rhombohedral CaNiV<sub>3</sub>O<sub>8</sub> (No. 166)
functional: PBE+U
ΔE<sub>f</sub>: -2.41 eV atom⁻¹

trigonal ordered In<sub>0.75</sub>Ga<sub>0.25</sub>As (No. 156)
functional: PBE+D3(BJ)
remark: doubtful: it includes the strain energy of another functional's geometry
ΔE<sub>f</sub>: -0.16 eV atom⁻¹

tetragonal ZrTaCoSi<sub>2</sub> (No. 119)
functional: PET-OMat-S (machine-learned potential)
ΔE<sub>f</sub>: -0.48 eV atom⁻¹

marcasite-type RuSb2 (Pnnm)
functional: PET-MAD-S 1.6 (machine-learned potential)
ΔE<sub>f</sub>: -0.28 eV atom⁻¹
lab value: formation enthalpy = -50.39 kJ/mol (powder, high-temperature direct synthesis calorimetry)

Sc2ZrN2S2 (P-6m2)
functional: RPBE
remark: doubtful: it includes the strain energy of another functional's geometry
ΔE<sub>f</sub>: -1.30 eV atom⁻¹

niobium(IV) selenide (NbSe<sub>2</sub>), sheet
functional: optB88-vdW
ΔE<sub>f</sub>: -0.76 eV atom⁻¹

RuNiGa2 (P4/mmm)
functional: PET-OMat-S (machine-learned potential)
ΔE<sub>f</sub>: -0.34 eV atom⁻¹

monoclinic Au<sub>3</sub>In<sub>2</sub>Bi (No. 12)
functional: PET-OMAD-S (machine-learned potential)
ΔE<sub>f</sub>: -0.04 eV atom⁻¹

rhombohedral BVCSn (No. 160)
functional: LDA
ΔE<sub>f</sub>: 0.28 eV atom⁻¹

trigonal Mo<sub>2</sub>S<sub>2</sub>SeTe (No. 156)
functional: r2SCAN
remark: doubtful: it includes the strain energy of another functional's geometry
ΔE<sub>f</sub>: -0.69 eV atom⁻¹

orthorhombic PdSb<sub>4</sub> (No. 68)
functional: PET-OMat-S (machine-learned potential)
ΔE<sub>f</sub>: -0.07 eV atom⁻¹

orthorhombic MgScLuGe<sub>2</sub> (No. 65)
functional: PBEsol
ΔE<sub>f</sub>: -0.75 eV atom⁻¹

orthorhombic VFe<sub>6</sub>Co<sub>5</sub> (No. 65)
functional: optB88-vdW
remark: doubtful: it includes the strain energy of another functional's geometry
ΔE<sub>f</sub>: -0.03 eV atom⁻¹

Tl3I2Br (P-6m2)
functional: PBE
ΔE<sub>f</sub>: -0.81 eV atom⁻¹

trigonal ordered Cd<sub>0.75</sub>Zn<sub>0.25</sub>S (No. 156)
functional: r2SCAN
ΔE<sub>f</sub>: -0.82 eV atom⁻¹

rhombohedral SnHgSTe (No. 160)
functional: LDA
ΔE<sub>f</sub>: -0.14 eV atom⁻¹

trigonal InGaPSb (No. 156)
functional: PET-OMAD-S (machine-learned potential)
ΔE<sub>f</sub>: -0.12 eV atom⁻¹

rhombohedral TaV<sub>2</sub>MoO<sub>6</sub> (No. 146)
functional: PBE
remark: doubtful
ΔE<sub>f</sub>: -2.09 eV atom⁻¹

trigonal ordered In<sub>0.5</sub>Ga<sub>0.5</sub>S (No. 156)
functional: r2SCAN+D3(BJ)
ΔE<sub>f</sub>: -0.75 eV atom⁻¹

monoclinic Y<sub>2</sub>TaSbO<sub>8</sub> (No. 8)
functional: MACE-MPA-0 (machine-learned potential)
ΔE<sub>f</sub>: -2.91 eV atom⁻¹

tetragonal EuNb<sub>2</sub>O<sub>6</sub> (No. 123)
functional: PBEsol
ΔE<sub>f</sub>: -2.99 eV atom⁻¹

alpha-Ga<sub>4</sub>GeO<sub>8</sub>
functional: r2SCAN
remark: doubtful: it includes the strain energy of another functional's geometry
ΔE<sub>f</sub>: -2.05 eV atom⁻¹

tetragonal ZnSnO<sub>2</sub> (No. 99)
functional: MACE-MPA-0 (machine-learned potential)
remark: doubtful: it includes the strain energy of another functional's geometry
ΔE<sub>f</sub>: -1.24 eV atom⁻¹

rhombohedral PbZnS<sub>2</sub> (No. 160)
functional: LDA
ΔE<sub>f</sub>: -0.55 eV atom⁻¹